Task: estimate the DFT (r2SCAN) result for tetragonal LaNi9Ge2 (lanthanum nickel germanide) [I4_1/amd, no. 141].
Answer: mean atoms-in-molecules (AIM) basin volume for La 19.2 Å³, mean atoms-in-molecules (AIM) basin volume for Ni 12.0 Å³ and mean atoms-in-molecules (AIM) basin volume for Ge 13.0 Å³

Q: What does DFT (r2SCAN) give for GdCoGa5 [P4/mmm]?
A: The rigidity modulus is 62.3 GPa, the E is 153 GPa, the Poisson's ratio is 0.23, the mass per unit volume is 7.83 g cm⁻³, the bulk modulus −V(∂P/∂V) is 94.5 GPa and the elastic anisotropy index Aᵁ is 0.06.

Task: estimate the r2SCAN+rVV10 result for rhombohedral CaH12O12P6Sn [R-3, no. 148].
Answer: atomic volume 11.9 A^3/atom
Experiment gives CaH12O12P6Sn (R-3) a volume of 12.52 Å³/atom (100 K, diffraction).

Q: What does r2SCAN+rVV10 shifted to the HSE06 gap give for monoclinic C8H16Br2CuN8O2 [P2_1/c, no. 14]?
A: The b-axis refractive index at 589 nm is 1.68, the index of refraction at 589 nm for light polarized 26° from the c-axis is 1.72 and the index of refraction at 42° to the a-axis for a wavelength of 589 nm is 1.78.

Task: estimate the r2SCAN+SOC result for Na2Ag2CaCl6 [C2/m].
Answer: valence-band spin splitting 0.00 meV, spin-splitting parameter α of the valence band 0.00 eV Å, CB spin splitting 0.00 meV and conduction-band spin-splitting coefficient α 0.00 eV Å

Task: estimate the r2SCAN+rVV10 result for Cd2InBi5 [Cm].
Answer: electric field gradient (EFG) V_zz at indium nuclei 2.08 ×10²¹ V/m², asymmetry parameter η of the In EFG tensor 0.39, In quadrupolar coupling constant C_Q (absolute value) 38.7 MHz and highest In NQR frequency 6.38 MHz

Q: What does DFT (r2SCAN) give for monoclinic Ca2NiH4 (calcium nickel hydride) [C2/c, no. 15]?
A: The mean atoms-in-molecules (AIM) basin volume for Ca is 14.4 Å³, the mean atoms-in-molecules (AIM) basin volume for Ni is 18.9 Å³ and the mean atoms-in-molecules (AIM) basin volume for H is 10.3 Å³.

Task: estimate the DFT (r2SCAN) result for orthorhombic Ba3Al2Si2 (barium aluminum silicide) [Immm, no. 71].
Answer: elastic constant C11 94.0 GPa, elastic constant C12 14.3 GPa, elastic constant C13 18.8 GPa, elastic constant C22 67.8 GPa, elastic constant C23 24.0 GPa and elastic constant C33 62.1 GPa

Task: estimate the DFT (r2SCAN) result for hexagonal intermetallic La6AuAl2 [P-62m, no. 189].
Answer: mean atoms-in-molecules (AIM) basin volume for La 29.3 Å³, mean atoms-in-molecules (AIM) basin volume for Au 33.4 Å³ and mean atoms-in-molecules (AIM) basin volume for Al 34.6 Å³

Task: estimate the DFT (r2SCAN) result for ScZr4 [Imma].
Answer: real dielectric function ε_1(633 nm) 0.74 and Im(ε) at 633 nm 22

Q: What does DFT (r2SCAN) give for orthorhombic CuMnCrS4 (copper manganese chromium sulfide) [Imma, no. 74]?
A: The resistivity–mean free path product along the worst axis is 103 ×10⁻¹⁶ Ω m² and the current spin polarisation P is 99 %.

Task: estimate the hybrid DFT (HSE06) result for rhombohedral ordered Cd0.8Zn0.2O [R3m, no. 160].
Answer: calculated smallest direct gap 1.08 eV, calculated electronic band gap E_g with SOC included 1.07 eV and calculated spin-orbit-corrected direct band-gap energy 1.07 eV
In the lab, Cd0.8Zn0.2O (alloy, Fm-3m) shows an optical gap of 2.52 eV (film, Optical gap).

Task: estimate the DFT (r2SCAN) result for ZnPtRh2O6 [Cmmm].
Answer: local magnetic moment on Pt 0.15 Bohr magnetons and local magnetic moment on Rh 0.32 Bohr magnetons

Q: What does DFT (r2SCAN) give for TiNbAu6 [C2/m]?
A: The Ti 3d orbital occupancy per atom is 2.9, the normalized first moment of the occupied Ti 3d projected density of states about E_F is -1.97 eV, the Nb 4d orbital occupancy per atom is 4.4, the normalized first moment of the occupied Nb 4d projected density of states about E_F is -2.62 eV, the Au 5d orbital occupancy per atom is 9.6 and the normalized first moment of the occupied Au 5d projected density of states about E_F is -4.95 eV.

Task: estimate the r2SCAN+rVV10 result for cubic Fr2RbCmCl6 [Fm-3m, no. 225].
Answer: total magnetic moment 7 μB per formula unit and spontaneous magnetization 0.22 T

Q: What does DFT (r2SCAN) give for cubic intermetallic TaNb2Ru [F-43m, no. 216]?
A: The density of states at the Fermi level is 0.59 per eV per atom.